chalcopyrite AgGaSe2 (I-42d): theory against experiment

Highest zone-center phonon (calculated without LO-TO splitting). Calculations give 247.7 cm⁻¹ with DFT-LDA, 246 cm⁻¹ with r2SCAN+rVV10, 245 cm⁻¹ with r2SCANh, 224.7 cm⁻¹ with GGA-PBE, 166.2 cm⁻¹ with CHGNet 0.3.0 (machine-learned potential), 236.3 cm⁻¹ with GGA-PBEsol, 241.3 cm⁻¹ with HSE, 240 cm⁻¹ with r²SCAN, 231.7 cm⁻¹ with PET-MAD-S 1.6 (machine-learned potential), 233.8 cm⁻¹ with PET-OMAD-S (machine-learned potential), 215.1 cm⁻¹ with MACE-MPA-0 (machine-learned potential) and 247.7 cm⁻¹ with PET-OMAD-S+D3(BJ) (machine-learned potential). Measurements give 254.8 cm⁻¹ (Raman scattering).

Thermal expansion at 300 K. Calculations give 4.875 10⁻⁶/K with GGA-PBEsol, 7.134 10⁻⁶/K with PET-OMAD-S (machine-learned potential) and 6.9 10⁻⁶/K with r²SCAN. In the lab it is 6.5 10⁻⁶/K (chalcopyrite, 301 K, average over axes, X-ray powder diffraction) and 7.1 10⁻⁶/K (300 K).

Static dielectric constant. Calculations give 9.22 with HSE06+D3, 9.68 with HSE, 10.4 with r2SCAN and r2SCAN+rVV10, 9.7 with r2SCANh, 9.57 with HSEsol and 10.6 with r²SCAN. Experiment gives 12 (single crystal, along c, unclamped), 10.48 (along c, 300 K, infrared), 9.05 (in the basal plane, 300 K, infrared) and 10.5 (single crystal, in the basal plane, unclamped).

Debye temperature. Calculations give 187 K with r2SCAN+rVV10, 196.3 K with PBE+D3, 193.5 K with MACE-MPA-0 (machine-learned potential), 202.4 K with SOGGA, 208.2 K with GGA-PBEsol, 193.9 K with PET-MAD-S 1.6+D3(BJ) (machine-learned potential), 186 K with r2SCAN+rVV10, from the elastic constants, 201.2 K with PET-MAD-S 1.6 (machine-learned potential), 214.5 K with HSE, 217.8 K with DFT-LDA, 207.8 K with PET-OMat-S (machine-learned potential), 181.8 K with GGA-PBE, 188.5 K with PET-OMAD-S (machine-learned potential) and 202 K with r²SCAN. In the lab it is 156 K (chalcopyrite).

C11. Calculations give 80 GPa with r2SCAN+rVV10 and r2SCAN, 79.2 GPa with GGA-PBEsol, 61 GPa with BEEF-vdW, 70.4 GPa with optB86b-vdW, 68.8 GPa with optB88-vdW, 76.8 GPa with r²SCAN, 63.93 GPa with MACE-MPA-0 (machine-learned potential), 68.29 GPa with PET-OMat-S (machine-learned potential), 86.88 GPa with DFT-LDA, 71.9 GPa with vdW-DF3-opt2, 67.21 GPa with GGA-PBE, 75.3 GPa with PBE0, 77.8 GPa with r2SCANh and 74.3 GPa with HSE. Measurements give 80.1 GPa (inelastic neutron scattering).

C12. Calculations give 50.5 GPa with r2SCAN0, 50.1 GPa with r2SCANh, 49.7 GPa with SCAN, 46.6 GPa with PBE0, 53.87 GPa with GGA-PBEsol, 51.07 GPa with PET-MAD-S 1.6+D3(BJ) (machine-learned potential), 52.4 GPa with r2SCAN+rVV10, 54.9 GPa with r2SCAN+rVV10 and r2SCAN, 45.9 GPa with HSE, 48.3 GPa with PBE+D3, 52.1 GPa with r2SCAN+D4, 43.1 GPa with GGA-PBE, 49.95 GPa with r²SCAN and 59.88 GPa with DFT-LDA. In the lab it is 51.6 GPa (inelastic neutron scattering).

Lattice thermal conductivity at 300 K. Calculations give 1.068 W/(m K) with PET-OMAD-S (machine-learned potential), 0.982 W/(m K) with PET-MAD-S 1.6 (machine-learned potential), 0.989 W/(m K) with r²SCAN, 0.81 W/(m K) with Boltzmann equation in r2SCAN, 0.67 W/(m K) with r2SCAN+rVV10, 1.2 W/(m K) with Boltzmann equation in the hybrid HSE06, 1.21 W/(m K) with Boltzmann equation in the hybrid HSE06, by the Boltzmann equation in HSE06, 1.05 W/(m K) with Boltzmann equation in PBEsol, 0.92 W/(m K) with Boltzmann equation in PET-MAD, on a structure that the potential relaxed and DFT didn't, by the Boltzmann equation in a learned potential, 0.67 W/(m K) with Boltzmann equation in r2SCAN+rVV10, 1.276 W/(m K) with GGA-PBEsol and 0.627 W/(m K) with Slack's formula on r2SCAN+rVV10's elastic constants. Measurements give 1 W/(m K) (thermal conductivity, 295 K), 1.1 W/(m K) (thermal conductivity, 295 K, earlier value) and 1.2 W/(m K) (thermal conductivity, 295 K).

C66. Calculations give 26.6 GPa with r2SCAN+rVV10, 28.1 GPa with HSE, 27.4 GPa with r2SCANh, 29 GPa with GGA-PBEsol, 20.1 GPa with vdW-DF2, 26.2 GPa with GGA-PBE, 27 GPa with r2SCAN+D4, 24 GPa with BLYP, 22.2 GPa with BEEF-vdW, 31.9 GPa with DFT-LDA, 28.2 GPa with PBE0, 26.4 GPa with r2SCAN+rVV10 and r2SCAN, 27 GPa with r²SCAN and 30.4 GPa with HSEsol. In the lab it is 24.7 GPa (inelastic neutron scattering).

Volume. Calculations give 24.5 Å³/atom with WC, 25.23 Å³/atom with revPBE+D3(BJ), 25.79 Å³/atom with PET-OMat-S (machine-learned potential), 24.65 Å³/atom with the RPA on the volume (on r2SCAN's orbitals), 23.96 Å³/atom with HSE06+D3, 25.03 Å³/atom with vdW-DF3-opt2, 24.3 Å³/atom with GGA-PBEsol, 25.13 Å³/atom with HSE, 25.76 Å³/atom with GGA-PBE, 24.55 Å³/atom with AM05, 24.87 Å³/atom with r²SCAN, 23.77 Å³/atom with DFT-LDA, 24.54 Å³/atom with r2SCAN+D4 and 25.07 Å³/atom with PBE0. In the lab it is 24.26 Å³/atom (diffraction) and 24.42 Å³/atom (diffraction).

Density. Calculations give 5.81 g/cm³ with HSE06+D3, 5.6 g/cm³ with r²SCAN, 5.41 g/cm³ with GGA-PBE, 5.73 g/cm³ with GGA-PBEsol, 5.62 g/cm³ with r2SCANh, 5.69 g/cm³ with r2SCAN+rVV10, 5.77 g/cm³ with HSEsol, 5.68 g/cm³ with r2SCAN+D4 and 5.54 g/cm³ with HSE. Experiment gives 5.84 g/cm³ (chalcopyrite, X-ray).